crystal & symmetry & case & functional & remark & result & measured \\
\hline
BaV₂O₆·H₂O & P2₁2₁2₁ & - & DFT-r2SCAN & - & compression modulus 34 GPa & - \\
YB6 & Pm-3m & - & RPBE & - & volume 10.0 Å^3/atom & - \\
gamma-CuI & - & - & DFT-PBEsol & - & formation energy per atom -0.11 eV atom⁻¹ & formation enthalpy -67.8 kJ/mol (298.15 K) \\
Pb₅S₂I₆ & C2/m & using the r2SCAN-rVV10 relaxed structure & HSE06 with spin-orbit coupling & - & theoretical E_g 1.93 eV & optical gap 2.0 eV (single crystal, 298 K, approximate value, reflectance) \\
Nb₃Se₅Cl₇ & P2₁/m & - & r2SCAN+rVV10 & - & volume 24.9 Å^3/atom & volume 24.81 Å³/atom (diffraction) \\
cubic perovskite CoKF₃ & - & - & PBE+U & of the electrons alone, at long wavelengths & refractive index 1.57; birefringence 0.000 & refractive index 1.475 (at 589 nm) \\
Li₂SiO₃ & Cmc2₁ & structure relaxed at the r²SCAN level & B3LYP & - & theoretical E_g 7.58 eV & - \\
CuCa₂O₃ & Immm & - & vdW-DF2 & - & formation energy per atom -2.52 eV atom⁻¹ & - \\
VTl₃S₄ & I4̄3m & - & vdW-DF-cx & - & theoretical minimum direct energy gap 1.86 eV & optical gap 1.8 eV (optical transmittance edge) \\
cubic Laves phase Al₂Ce & - & - & optB88-vdW & - & compression modulus 70 GPa & bulk modulus 63 GPa (C15 Laves, powder, 298 K, methanol-ethanol medium, high-pressure XRD) \\
graphite (C) & P6₃/mmc & - & RPBE & it relaxed far from the starting structure & volume 13.0 Å^3/atom & volume 8.82 Å³/atom (diffraction) \\
La2S3 & Pnma & - & revTPSS & - & volume 24.9 Å^3/atom & volume 25.78 Å³/atom (diffraction) \\
Bi4Si3O12 & I-43d & - & DFT (LDA) & - & theoretical E_g 4.02 eV & optical gap 4.35 eV (single crystal, transmission cut-off wavelength) \\
defect chalcopyrite Ga₂HgS₄ & - & - & vdW-DF2 & - & volume 25.3 Å^3/atom & volume 22.21 Å³/atom (diffraction) \\
CdNa₂Ge₂Se₆ & Cc & - & r2SCAN0 & - & theoretical minimum direct energy gap 3.46 eV & - \\
tetragonal WSi₂ & I4/mmm & - & r2SCAN0 & - & formation energy per atom -0.39 eV atom⁻¹ & formation enthalpy -22.4 kcal/mol (tetragonal) \\